{"formula": "CuAu-I ordered GaInAs₂", "xc": "GGA-PBEsol", "density [g/cm³]": 5.465, "mean distance to the nearest neighbour [Å]": 2.514, "lattice constant a [Å]": 4.148, "lattice constant c [Å]": 5.904, "mean distance from the As site to its 4 nearest neighbours [Å]": 2.547}
{"formula": "NbW6", "sg": "Fmmm", "case": "-2% uniaxial strain along [100]", "xc": "GGA-PBEsol", "volume [Å³ per atom]": 15.8}
{"formula": "pyrochlore Sn₂Bi₂O₇", "sg": "Fd3̄m, no. 227", "case": "(001) biaxial strain, ε∥ = +4.5%, ε⊥ = 0", "xc": "GGA-PBEsol", "remark": "doubtful", "hole mass (harmonic mean over directions) [m_e]": 3.545, "energy relative to the unstrained cell [meV/atom]": 58.02}
{"formula": "Ta₃Al₃As₈", "sg": "P6̄, no. 174", "xc": "GGA-PBEsol", "volume [Å³ per atom]": 23.7}
{"formula": "SnPbO₃", "sg": "P4mm, no. 99", "xc": "LDA", "volume [Å³ per atom]": 13.4, "observed": "SnPbO3 (Fd-3m): volume 15.39 Å³/atom (diffraction)"}
{"formula": "HgZnF4", "sg": "I41/amd", "xc": "SevenNet-0 (machine-learned potential)", "lowest optical phonon at the zone centre (negative if imaginary) [cm⁻¹]": -174.0}
{"formula": "Cu2InGaO4", "sg": "P2/m", "xc": "LDA", "formation energy [eV per atom]": -1.49}
{"formula": "Rb3Co2F9", "sg": "P63/mmc", "xc": "PBE+U", "formation energy [eV per atom]": -2.63}